When Na2BiSb (space group P4/mmm) is calculated with r²SCAN+rVV10, the formation enthalpy is -0.40 eV per atom.
When CaPtO3 (space group R-3) is calculated with r²SCAN+U, the total magnetic moment per atom is 0.00 μ_B/atom.
We ran r²SCAN+rVV10 on Cu2IO6 (space group P42/mnm) and found that its total magnetic moment per atom is 0.00 μ_B/atom.
When CoRhAs (space group Pnma) is calculated with PBE, the maximum local magnetic moment is 0.40 μB, the J_s is 0.13 T, the magnitude of the spin polarization at the Fermi level is 41 % and the magnetic energy difference ΔE = E_other − E_FM (lowest-energy other order) is 4 meV per magnetic atom.
As measured, Li2PtF6 (P42/mnm) has a volume of 10.93 Å³/atom (150 K, diffraction). When Li2PtF6 (space group P42/mnm) is calculated with r²SCAN+rVV10, the atomic volume is 10.6 Å³/atom.
We ran r²SCAN on Gd2CF2 (space group P-3m1) and found that its calculated minimum direct energy gap is 1.40 eV.
We ran PBEsol on Ba8LaFe (space group P-3m1) and found that its maximum local magnetic moment is 1.26 μB and its magnitude of the spin polarization at the Fermi level is 1 %.
We ran r²SCAN on KVN2 (space group Cmce) and found that its calculated minimum direct energy gap is 1.67 eV.
When TcCoB2 (space group Pnma) is calculated with r²SCAN, the maximum local magnetic moment is 0.53 μB, the J_s is 0.00 T, the magnitude of the spin polarization at the Fermi level is 0.0 % and the magnetic energy difference ΔE = E_other − E_FM (lowest-energy other order) is -12 meV per magnetic atom.
We ran r²SCAN+U+rVV10 on Cr2VO6 (space group P21) and found that its formation enthalpy is -2.25 eV per atom.
When YTi6Cl16 (space group P-3m1) is calculated with r²SCAN+rVV10, the crystal density is 3.14 g/cc, the ΔE vs. competing phases is 44 meV per atom, the cohesive energy is 4.39 eV per atom and the density of states at the Fermi energy is 0.32 per eV per atom.
In the lab, V2O5 (Pmmn) shows a volume of 12.65 Å³/atom (diffraction). When V2O5 (space group I213) is calculated with r²SCAN, the atomic volume is 29.0 Å³/atom.
We ran a Pourbaix diagram (r²SCAN+U, with tabulated energies of ions and oxides) on Ba2LaNiO5 (space group Ima2) (pH: 7) and found that its thermodynamic driving force for aqueous decomposition at pH 7 and a potential of 1.23 V is 0.61 eV per atom, its atomic fraction lost to dissolution or gas evolution at pH 7 and 1.23 V (excluding O and H) is 100 % and its Pilling–Bedworth ratio for the O-containing solids formed at pH 7 and 1.23 V is 0.0.
We ran r²SCAN on LiLaNi4Si3 (space group Cmcm) and found that its calculated E_g is 0.00 eV.
We ran r²SCAN fit to orders, mean field on NaFeS2 (space group I-42d) (transition: Néel) and found that its Néel temperature in the mean-field approximation from a fit to the energies of magnetic configurations is 1943 K.
We ran PBE on LiEuAs (space group P63/mmc) and found that its crystal density is 5.86 g/cc, its ΔE vs. competing phases is 6 meV per atom, its cohesive energy is 3.22 eV per atom and its density of states at the Fermi energy is 0.31 per eV per atom.
When KFeMoF6 (space group Cm) is calculated with r²SCAN+U, the maximum local magnetic moment is 3.46 μB, the J_s is 0.00 T and the magnetic energy difference ΔE = E_other − E_FM (lowest-energy other order) is -3 meV per magnetic atom.
We ran r²SCAN on Rb7Ni2F11 (space group I4/mmm) and found that its atomic volume is 18.2 Å³/atom.
We ran r²SCAN on Pd2In (space group P63/mmc) and found that its crystal density is 10.89 g/cc, its cohesive energy is 4.07 eV per atom and its density of states at the Fermi energy is 0.305 per eV per atom.
When AlCr(BO3)2 (space group R-3) is calculated with HSE06, the E_g (HSE06) is 4.97 eV.
When Li12Si3B2 (space group R-3m) is calculated with PBE, the atomic volume is 13.5 Å³/atom.
We ran PBE on Ta2CN (space group R-3m) and found that its formation enthalpy is -0.77 eV per atom.
When Fe2NiPt2 (space group C2/m) is calculated with r²SCAN, the formation enthalpy is -0.24 eV per atom.
In the lab, FeCoRuGe (F-43m) shows a saturation moment per atom of 1.25 μB (5 K, isothermal magnetisation). We ran r²SCAN on FeCoRuGe (space group P4/nmm) and found that its total magnetic moment per atom is 1.25 μ_B/atom.
We ran r²SCAN+rVV10 on Th6Bi2Sb (space group I4/mmm) and found that its calculated E_g is 0.00 eV.
We ran r²SCAN+rVV10 on LiTl2AlF6 (space group Fm-3m) and found that its total magnetic moment per atom is 0.00 μ_B/atom.
When aluminum tantalate (space group P2/c) is calculated with PBE, the total magnetic moment per atom is 0.00 μ_B/atom.
We ran r²SCAN linear response, Monte Carlo on chalcopyrite AgFeSe2 (space group I-42d) and found that its linear-response Néel temperature T_N is 728 K.
When lithium metatitanate (space group C2/c) is calculated with r²SCAN, the calculated E_g is 2.92 eV.
We ran PBEsol+DMFT at 600 K with a fixed double counting, paramagnetic on CuTiSnS4 (space group Imma) (double counting: fixed, kelvin: 600) and found that its DMFT bandgap E_g in the PM phase is 0.0 eV, its mass renormalisation factor within DMFT is 1.3, its coefficient of the T-linear electronic heat capacity per formula unit in DMFT is 12.7 mJ/(mol K²), its largest long-lived local moment of the paramagnet along a single axis from dynamical mean-field theory is 0.3 μB and its largest instantaneous local magnetic moment along one axis from DMFT is 1.51 μB.
We ran HSE06 on TlSrCl3 (space group Pnma) and found that its calculated minimum direct energy gap is 5.22 eV.
When germanium difluoride (space group P212121) (compare: mixture) is calculated with LDA against the same mixture, the LDA energy relative to the mixture of competing phases is -2 meV per atom.